ScBi2TiO6 [R3, rhombohedral] by PBE => volume 13.3 Å³ per atom
RuNiGeSi [P21/m, monoclinic], biaxially strained by +4.5% in the (010) plane by PBE => volume 14.4 Å³ per atom
La3ScC [Pm-3m, cubic] by PBEsol => volume 28.0 Å³ per atom
In2AlAs2Sb [Imm2, orthorhombic], uniaxial strain ε = +1% along [001] by PBE+D3 => volume 29.0 Å³ per atom
YAlN2 [R-3m] by PET-MAD-S 1.6 (machine-learned potential) => volume 11.4 Å³ per atom
LiNi3Cu3Sn [Amm2], -0.8% biaxial strain in the (100) plane by PBEsol => volume 12.0 Å³ per atom
zinc-blende SiGe, under 4 GPa pressure by vdW-DF-C09 => volume 20.8 Å³ per atom
Ta4VC5 [R-3m, rhombohedral], biaxially strained by +2% in the (0001) plane by PBE => volume 11.1 Å³ per atom
Hg2Mg3S4Se [R3m], +2% biaxial strain in the (0001) plane by SevenNet-0 (machine-learned potential) => volume 25.8 Å³ per atom
HfTiVN3 [P3m1, trigonal] by AM05 => volume 9.8 Å³ per atom
GaBP2 [P3m1] by r2SCAN => volume 15.8 Å³ per atom
B2 NiZn by PBEsol => volume 11.5 Å³ per atom [observed: volume = 12.30 Å³/atom (diffraction)]
CuPt-ordered InGaSb2 [R3m, rhombohedral] by PBEsol => volume 31.6 Å³ per atom
SnGe2SiO8 [C2/m, monoclinic], biaxially strained by +1.5% in the (001) plane by rigid-ion Morse (force field) => volume 9.9 Å³ per atom
rhodochrosite (MnCO3) by SevenNet-0 (machine-learned potential) (remark: not the ground state) => volume 10.8 Å³ per atom [observed: volume = 10.32 Å³/atom (diffraction)]
AlTaO4 [Pbcn, orthorhombic], biaxially strained by -0.5% in the (001) plane by PBEsol => volume 10.0 Å³ per atom [observed: unstrained AlTaO4 (Pbcn): volume = 10.06 Å³/atom (diffraction)]